Computed values

Crystal & Space group & System & Theory & Remark & Result & observed \\
\hline
Ni$_3$Al$_4$ & C2/m & - & DFT (PBE) & - & density of states within about 0.2 eV of the Fermi level 0.504 states/eV per atom & - \\
cubic ZrO2 & Fm-3m & - & MACE-MPA-0 (machine-learned potential) & - & volume 11.4 Å³ per atom & volume = 10.99 Å³/atom (diffraction) \\
In4AlP5 & I-4 & (100) surface, 4.6 Å film & PBE+D3(BJ) & doubtful: it includes the strain energy of another functional's geometry & surface energy 1.11 J/m² & - \\
PdNi & R$\bar{3}$m & - & DFT (PBE) & - & density of states within about 0.2 eV of the Fermi level 1.548 states/eV per atom; mean Fermi velocity 2.931 10⁵ m/s; spin polarisation near the Fermi level -76.29 %; largest spin moment on one atom 0.783 μB & - \\